Formula	Symmetry	System	Theory	Remark	Result	measured
BiRhS	P2₁3	-	r2SCAN+rVV10	-	calculated widest gap near the Fermi level 0.576 eV; calculated gap between filled and empty levels 0.576 eV	-
AlGaIn₂Sb₄	P-4m2	neutral Al antisite on the Ga site (Al_Ga), 32-atom cell	RS-DDH	-	calculated widest gap near the Fermi level 0.568 eV; calculated gap between filled and empty levels 0.568 eV	-
SnHgRb₂Te₄	I-42m	Cs incorporated on the Rb sublattice (Cs_Rb), 1 in 8	DFT (r2SCAN)	-	calculated widest gap near the Fermi level 0.781 eV; calculated gap between filled and empty levels 0.781 eV	-
CoMgLi₂F₆	R3	Pb incorporated on the Li sublattice (Pb_Li) (6-fold site), 1 in 8	SOGGA11-X	doubtful	calculated widest gap near the Fermi level 3.813 eV	-
FePO₄ (iron phosphate)	C2	Ge incorporated on the P sublattice (Ge_P), 1 in 4	DD-RSH-CAM	-	calculated widest gap near the Fermi level 4.346 eV; calculated gap between filled and empty levels 2.774 eV; net spin moment of the cell 1 μB; largest spin moment on one atom 4.250 μB	-
MgGeAs2	I-42d	Se substituting for Mg, 1 in 10	hybrid DFT (HSE06)	-	calculated widest gap near the Fermi level 1.424 eV; calculated gap between filled and empty levels 1.424 eV	-
TiSn₂O₄	P4₂/mbc	Zr incorporated on the Sn sublattice (Zr_Sn), 1 in 8	hybrid DFT (HSE06)	doubtful	calculated widest gap near the Fermi level 1.149 eV	TiSn2O4 (P42/mbc): optical gap 1.5 eV (roughly, the onset of the photovoltage, at an unstated temperature, by surface photovoltage spectroscopy, on a powder)
Pb4Cd3SnSe8	Pm	-	hybrid DFT (HSE06)	-	calculated widest gap near the Fermi level 0.785 eV; calculated gap between filled and empty levels 0.785 eV	-
Al₅In₂P₄Sb₃	Cm	-	DSH	-	calculated widest gap near the Fermi level 1.123 eV; calculated gap between filled and empty levels 1.123 eV	-
Y2LuScO6	P-6m2	-	GAM	-	calculated widest gap near the Fermi level 3.201 eV; calculated gap between filled and empty levels 3.201 eV	-
Ga₁₄Se₇Bi₂Te₁₂	P1	far pair	MS-PBEl	-	calculated widest gap near the Fermi level 0.890 eV; calculated gap between filled and empty levels 0.000 eV	-
GeTe	-	neutral Ge-on-Te antisite in a sheet, 32-atom cell	DFT (PBEsol)	-	calculated widest gap near the Fermi level 0.808 eV; calculated gap between filled and empty levels 0.808 eV	-
WMoTe4	P-6m2	I substituting for Te (next to 3 Mo), 1 in 16	DFT (LDA)	-	calculated widest gap near the Fermi level 0.558 eV; calculated gap between filled and empty levels 0.000 eV	-
Ca2LaTaO6	R-3	neutral La-on-Ca antisite, 30-atom cell	DD-PBE0	-	calculated widest gap near the Fermi level 4.138 eV; calculated gap between filled and empty levels 1.890 eV; net spin moment of the cell 1 μB; largest spin moment on one atom 0.414 μB	-
AlIn₄PSb₄	Cm	-	hybrid DFT (HSE06)	-	calculated widest gap near the Fermi level 0.625 eV; calculated gap between filled and empty levels 0.625 eV	-
Zn₃MgSe₃Te	P3m1	neutral Mg self-interstitial (Mgᵢ), 32-atom cell	DFT (PBEsol)	-	calculated widest gap near the Fermi level 0.392 eV; calculated gap between filled and empty levels 0.392 eV	-
WZ gallium arsenide	-	Mo incorporated on the Ga sublattice (Mo_Ga), 1 in 18	DD-r2SCANH	-	calculated widest gap near the Fermi level 0.589 eV; net spin moment of the cell 1 μB; largest spin moment on one atom 0.809 μB	GaAs (phase not stated): band gap 1.43 eV (low-temperature grown)
TiHfS₂Se₂	P3m1	-	PBE0-1/3	-	calculated widest gap near the Fermi level 1.930 eV; calculated gap between filled and empty levels 1.930 eV	-
ZrGeSiN4	I212121	Al substituting for Ge, 1 in 4	DD-r2SCANH	-	calculated widest gap near the Fermi level 2.992 eV; calculated gap between filled and empty levels 0.617 eV; net spin moment of the cell 1 μB; largest spin moment on one atom 0.291 μB	-
MgZnO2	P3m1	-	DFT (r2SCAN)	-	calculated widest gap near the Fermi level 2.086 eV; calculated gap between filled and empty levels 2.086 eV	MgZnO2 (alloy, P63mc): band gap 4.5 eV (film)
LuCa₅Sr₃As₆	C2/m	close pair	r2SCAN+D3(BJ)-ATM	-	calculated widest gap near the Fermi level 1.780 eV; calculated gap between filled and empty levels 0.000 eV	-
gahnite (zinc aluminate)	-	Zr incorporated on the Zn sublattice (Zr_Zn), 1 in 8	DFT (r2SCAN)	doubtful: the moment doesn't fit the electron count, so bands are partly filled on this k-mesh	calculated widest gap near the Fermi level 4.703 eV; calculated gap between filled and empty levels 0.000 eV	-
kesterite Cu2ZnGeS4	I-4	Na substituting for Cu (site 1 of 2), 1 in 10	DFT (LDA)	-	calculated widest gap near the Fermi level 0.673 eV; calculated gap between filled and empty levels 0.673 eV	undoped Cu2ZnGeS4 (I-4): band gap 2.25 eV (single crystal, spectroscopic ellipsometry at room temperature)
CaAl2O4	P21/m	P substituting for Al (site 1 of 2), 1 in 8	hybrid DFT (HSE06)	-	calculated widest gap near the Fermi level 4.286 eV; calculated gap between filled and empty levels 4.286 eV	-